TaNbN2 in P-6m2
functional: PBE
remark: without LO-TO splitting
maximum zone-center phonon frequency (no LO-TO splitting): 595 cm⁻¹

Ba2AsVO6 in P4/mmm
functional: PET-OMat-S (machine-learned potential)
remark: without LO-TO splitting
maximum zone-center phonon frequency (no LO-TO splitting): 530 cm⁻¹

ZrS2, two-dimensional crystal, uniaxial strain of -1.5% parallel to the shortest primitive vector
functional: GFN1-xTB (tight binding)
remark: without LO-TO splitting
maximum zone-center phonon frequency (no LO-TO splitting): 288 cm⁻¹

ordered Ge0.2Si0.8C in I-4m2
functional: PET-OMat-S (machine-learned potential)
remark: without LO-TO splitting
maximum zone-center phonon frequency (no LO-TO splitting): 892 cm⁻¹

ordered Mg0.8Zn0.2O in I4/m
functional: rigid-ion Morse (force field)
remark: without LO-TO splitting
maximum zone-center phonon frequency (no LO-TO splitting): 609 cm⁻¹

BiGaTe2H2 in Pmm2
functional: PET-MAD-S 1.6 (machine-learned potential)
remark: without LO-TO splitting
maximum zone-center phonon frequency (no LO-TO splitting): 1029 cm⁻¹

ZrO2 in P42/nmc
functional: rigid-ion Morse (force field)
remark: doubtful; without LO-TO splitting
maximum zone-center phonon frequency (no LO-TO splitting): 714 cm⁻¹
expt.: highest zone-centre phonon 648 cm⁻¹ (tetragonal, powder, Raman spectroscopy)

ordered Sc0.5In0.5N in R-3m, at 6 gigapascals
functional: PBE
remark: without LO-TO splitting
maximum zone-center phonon frequency (no LO-TO splitting): 588 cm⁻¹